HSE06 hybrid DFT run on beta-V2Zn2O7 in C2/m finished: volume = 12.6 Å³/atom; vs lab value: volume 12.71 Å³/atom (diffraction)
AM05 run on HfZr2Ag in P4/mmm, +1% biaxial strain in the (110) plane finished: calculated band gap = 0.00 eV
HSE06 hybrid DFT run on H4NiO2I2 in Pmna, at 2.5 GPa finished: calculated band gap = 2.11 eV
SCAN+rVV10 run on LiPdSr2As2 in Amm2 finished: density of states within about 0.4 eV of the Fermi level = 0.479 states/eV per atom
SevenNet-l3i5 (machine-learned potential) run on MgCdZn4O6 in P3m1 finished: energy of formation = -1.53 eV/atom
GGA-PBEsol run on Ni9Mn2Hf in P4/mmm finished: bulk modulus = 200 GPa
TASK run on Ni4Ir in Immm finished: net moment = 0.75 μB/atom
r²SCAN+rVV10 run on CaAt2 in P-3m1 (remark: doubtful) finished: mean electron mass = 0.20 m_e
r²SCAN+rVV10 run on C4H4AlI3N2 in P-1 (remark: doubtful) finished: mean electron mass = 4.54 m_e
GGA-PBEsol run on Ni2In in Cmcm, +3% uniaxial strain along [100] finished: reflectance at 589 nm = 54.29 %, refractive index at 589 nm = 1.894, extinction coefficient at 589 nm = 2.863, refractive index at 193 nm = 1.234, extinction coefficient at 193 nm = 2.244
PET-MAD-S 1.6+D3(BJ) (machine-learned potential) run on C4H4GaI3N2 in P-1, 6 GPa finished: lowest optical phonon at the zone centre (negative if imaginary) = 34.66 cm⁻¹
PET-MAD-S 1.6 (machine-learned potential) run on InBAsSb in P4/mmm finished: volume = 20.8 Å³/atom
PET-OMat-S (machine-learned potential) run on Sn2Pb3SSe4 in R3m (remark: without LO-TO splitting) finished: top optical phonon = 194 cm-1
HISS run on Hg3ZnSe3Te in Pm, on the lattice of Cd3ZnSe3Te finished: calculated band gap = 0.67 eV
AM05 run on LiCu3ZrTe4 in P-43m (remark: without LO-TO splitting) finished: top optical phonon = 347 cm-1
MACE-MPA-0+D3(BJ) (machine-learned potential) run on MnLa2CdO6 in R-3 finished: volume = 13.1 Å³/atom